Ga3AlO6 [Cm], -1.5% biaxial strain in the (010) plane / HSE06@PBE / calculated min. direct gap 4.768 eV [measured: Al0.5Ga1.5O3 (alloy, monoclinic beta, C2/m): band gap = 5.15 eV (film, XPS energy loss onset)]
Hf4CoIr3Sb4 [P-43m], +3% uniaxial strain along [111], other dimensions held / r2SCAN meta-GGA / calculated min. direct gap 1.201 eV
HgZnTe2 [P-4m2] / GW (G0W0@PBE) / calculated min. direct gap 0.679 eV
CdI2-type MgI2 [P-3m1], -0.8% biaxial strain in the (0001) plane / HSE03 / calculated min. direct gap 4.585 eV
In2Al2S5O [C2], -1% [100] uniaxial strain / r2SCAN meta-GGA / calculated min. direct gap 1.234 eV
Ge2N2O [Cmc21], -0.8% biaxial strain in the (001) plane / HSE06@PBE / calculated min. direct gap 4.541 eV
AuGaO3 [C2/c] / GGA-PBEsol / calculated min. direct gap 1.606 eV
LiScF4 [R-3m], [0001]–[1-100] shear strain: +1.5% / GGA-PBEsol / calculated min. direct gap 6.013 eV
Ti3N2O3 [Cmc21], ε_biax = +1.6% in the (001) plane / AM05 / calculated min. direct gap 1.787 eV
GeZnSSe [P-6m2] / HSEsol (remark: doubtful: the step to a band edge, which was taken from another method's bands, may not hold here) / calculated min. direct gap 0.986 eV
rutile FeF2 [P42/mnm], keeping the MnF2 lattice / LDA+U / calculated min. direct gap 2.334 eV
Sn4N4Cl3Br, sheet / HSE06 hybrid DFT / calculated min. direct gap 2.622 eV
rock-salt InN / DFT-LDA / calculated min. direct gap 0.999 eV [measured: InN (wurtzite, P63mc): band gap = 0.69 eV (298 K)]
MgAgAs-type LuAuSn / SCAN / calculated min. direct gap 1.051 eV
GaAl2BN4 [Pmm2], pressure: 4 GPa / HSE06@PBE / calculated min. direct gap 3.728 eV
LaBi2O4Cl [P4/mmm] / GW (G0W0@PBE) / calculated min. direct gap 2.241 eV [measured: LaBi2O4Cl (P21/c): band gap = 2.79 eV (powder, optical absorption edge)]
Na2Cu4S3 [C2/m], +2.4% biaxial strain parallel to (010), zero out-of-plane strain / r²SCAN+rVV10 (remark: doubtful: the gap is so narrow that the bands may be crossed or inverted) / calculated min. direct gap 0.016 eV
CaMgNH [I41md], +1.5% biaxial strain in the (100) plane / r²SCAN0 / calculated min. direct gap 3.716 eV
Hf2TiS5Se, sheet, keeping the Hf2ZrS5Se lattice / GGA-PBE / calculated min. direct gap 0.564 eV
HfZr2GeO8 [Amm2] / r2SCAN meta-GGA / calculated min. direct gap 2.992 eV
Zn4S3Se [Pm] / PBE0@PBE / calculated min. direct gap 3.848 eV
B3 TiC / GGA-PBEsol / calculated min. direct gap 0.353 eV
Cd2Zn2S3Se [P3m1], +1.5% [0001] uniaxial strain / HSE06@PBE / calculated min. direct gap 2.099 eV
Mg2Cd4S3Se3 [P3m1], on the lattice of Mg2Zn4S3Se3 / BLYP / calculated min. direct gap 1.361 eV